DFT results

manganese pyroarsenate [No. 12], magnetic moments reversed on every other (100) plane | DFT-r2SCAN | maximum atom-resolved spin moment: 4.550 μB | energy relative to the FM-initialized state: -8.85 meV per Mn atom
Pt1 Se8 Sn2 V1 [No. 156], ε_[0001] = +0.8%, uniaxial | HSEsol | maximum atom-resolved spin moment: 1.537 μB
CaSb2VO6 [R3] | DFT-r2SCAN | maximum atom-resolved spin moment: 1.000 μB
Cl1 Cr2 I1 S2 [No. 25] | DFT-HSE06 | maximum atom-resolved spin moment: 3.060 μB
Cu1 Ge1 O5 Sn1 [No. 15], using the CdSnGeO$_5$ cell parameters | DFT (LDA) | maximum atom-resolved spin moment: 0.560 μB
Mn2FeMoO6 [R3] | DFT-PBEsol (remark: doubtful: the run may have ended in a false, metastable or unconverged electronic or spin state) | maximum atom-resolved spin moment: 3.692 μB [experiment: ordered moment 4 μB (for Mn, 10 K, powder neutron diffraction)]
W2MoVTe8 [P3m1], +1.5% biaxial strain in the (0001) plane | rev-vdW-DF2 | maximum atom-resolved spin moment: 0.822 μB | energy relative to the unstrained structure: 4.743 meV atom⁻¹ | half-trace of the in-plane stress tensor (compression negative): 1.994 GPa
PrCuO3 [R-3c], +3.38% shear strain between [11-20] and [0001] | DFT-HSE06 (remark: doubtful) | maximum atom-resolved spin moment: 1.873 μB
double perovskite strontium copper tellurate | r2SCAN+rVV10 | maximum atom-resolved spin moment: 0.678 μB [experiment: ordered moment 0.69 μB (tetragonal double perovskite, powder, for Cu, 1.5 K, neutron diffraction)]
Ag1 As1 Mn1 Te4 Zn1 [No. 82], using the AgLiMnAsTe$_4$ cell parameters | DFT-HSE06 | maximum atom-resolved spin moment: 4.453 μB
Mn1 O3 Zr1 [No. 161], under biaxial strain of +1.5% in the (0001) plane, other dimensions fixed | DFT-PBEsol | maximum atom-resolved spin moment: 4.327 μB | energy relative to the unstrained structure: 6.198 meV atom⁻¹ | half-trace of the in-plane stress tensor (compression negative): 5.885 GPa
F2 Mn1 S6 [No. 12], magnetic moments reversed on every other (010) plane | rev-vdW-DF2 | maximum atom-resolved spin moment: 4.458 μB | energy relative to the FM-initialized state: -1.18 meV per Mn atom
manganese disulfide [No. 186], AFM ↑↓↑↓ | r2SCAN+SOC | maximum atom-resolved spin moment: 3.097 μB | magnitude of the largest atomic orbital magnetic moment: 0.001 μB | energy relative to the ferromagnetically initialized state: 2.435 meV per Mn atom [experiment: MnS2 (pyrite, Pa-3): ordered moment 5 μB (for Mn)]
Mn7 N2 Ni1 [No. 123] | DFT-HSE06 (remark: doubtful) | maximum atom-resolved spin moment: 3.866 μB
Li2 Mo1 Na1 O4 [No. 121] | MN15-L | maximum atom-resolved spin moment: 0.807 μB
cubic manganese sesquioxide | DFT-HSE06 | maximum atom-resolved spin moment: 3.614 μB [experiment: Mn2O3 (Pbca): ordered moment 3.3 μB (for Mn, 2 K, neutron powder diffraction)]